At the HSE06@PBE level, wurtz-kesterite Ag2ZnSiS4 shows a computed electronic band gap of 2.93 eV. Experimentally, it has an optical gap of 3.28 eV (at an unstated temperature, by diffuse reflectance spectroscopy).
According to HSEsol, c-hafnia has a computed electronic band gap of 5.34 eV. Experimentally, HfO2 (phase not stated) has a band gap of 5.8 eV.
According to HSE06@PBE, a (11-20) slab of Si1 Sn1 (P63mc) (8.5 Å film, hydrogen-capped) has a computed electronic band gap of 2.07 eV.
At the PBE+D3(BJ) level, As2Se3 (arsenic selenide) (C2/m) shows a computed electronic band gap of 0.48 eV. Experiment gives As2Se3 (amorphous) an optical gap of 1.76 eV (298 K, Tauc gap).
According to PBE+D3(BJ), Ga1 In1 Se2 (Pm) has a computed electronic band gap of 0.47 eV.
According to GLLB-SC, a sheet of InBiSb4Se6Te3 has a computed electronic band gap of 1.21 eV.
According to GLLB-SC, a sheet of W2SSe3 (P21/m) (2 layers) has a computed electronic band gap of 1.94 eV.
At the DFT (PBEsol) level, a (100) slab of IrO2 (iridium dioxide) (P42/mnm) (13.5 Å film) shows a computed electronic band gap of 0.00 eV. Experimentally, bulk IrO2 (rutile, P42/mnm) has a band gap of 0 eV (metallic, no gap).
At the HSE06 hybrid DFT level, ZrO2 (zirconium dioxide) (P42/nmc) shows a computed electronic band gap of 5.70 eV. In the lab, it shows a band gap of 5.8 eV (tetragonal).
At the r2SCAN meta-GGA level, a (010) slab of marcasite-type ruthenium diarsenide (Pnnm) (6.2 Å film) shows a computed electronic band gap of 0.23 eV. Measurements on bulk RuAs2 (Pnnm) find a band gap of 0.69 eV (powder, temperature-dependent resistivity).
At the HSE06 hybrid DFT level, a slab cut parallel to the (11-20) plane of Al2 Mg1 Si2 (about 8 Å thick (on the ordered crystal's own axes), with Sn for the outermost Al) shows a computed electronic band gap of 0.00 eV.
According to DFT (PBEsol), the (110) surface of TiO2(B) (C2/m) (7.1 Å film) has a computed electronic band gap of 2.87 eV. When TiO2 (TiO2 (B), C2/m) is measured, the band gap is 3.0 eV (n-type).
At the DFT (PBEsol) level, chalcopyrite CuGaSe2 (I-42d) shows a computed electronic band gap of 0.00 eV. In the lab, it shows a band gap of 1.65 eV (optical absorption).
According to DFT (PBEsol), a (110) slab of Al1 Ga1 Sc1 Ta1 (Pmm2) (9.4 Å film) has a computed electronic band gap of 0.00 eV.
At the DFT (PBE) level, InGaMgO4 (R3m) shows a computed electronic band gap of 2.17 eV.
According to DFT (PBEsol), the (101) surface of Bi2O2Se (I4/mmm) (7.4 Å film) has a computed electronic band gap of 1.67 eV.
According to rev-vdW-DF2, Ca1 Cl4 Sr1 (R-3m) has a computed electronic band gap of 4.95 eV.
At the DFT (PBE) level, a (110) slab of Al3 N2 P1 (Cmc21) (5.0 Å film) shows a computed electronic band gap of 1.95 eV.
According to PBEsol+D3(BJ), a (11-20) slab of Ge1 O4 Zn3 (R3m) (6.8 Å film) has a computed electronic band gap of 0.88 eV.
According to PBE+SOC, the (100) surface of Nb2GeSe (Imm2) (6.9 Å film) has a computed electronic band gap of 0.00 eV.
At the BLYP level, the (11-20) surface of Cd2HgS2Se (P3m1) (8.5 Å film) shows a computed electronic band gap of 1.38 eV.
According to DFT (PBEsol), a (110) slab of C11b tungsten disilicide (4.6 Å film) has a computed electronic band gap of 0.00 eV. Measurements on WSi2 (hexagonal, P6222) find a band gap of 0.4 eV (film, resistivity vs temperature).
At the r2SCAN meta-GGA level, SnO2 (stannic oxide) (P3121) shows a computed electronic band gap of 2.26 eV. Experimentally, SnO2 (P42/mnm) has a band gap of 3.6 eV (300 K, optical).
According to DFT-LDA, a (110) slab of cubic gallium(III) nitride (4.8 Å film) has a computed electronic band gap of 1.11 eV. Measurements on bulk GaN (zincblende, F-43m) find a band gap of 3.3 eV (0 K, direct).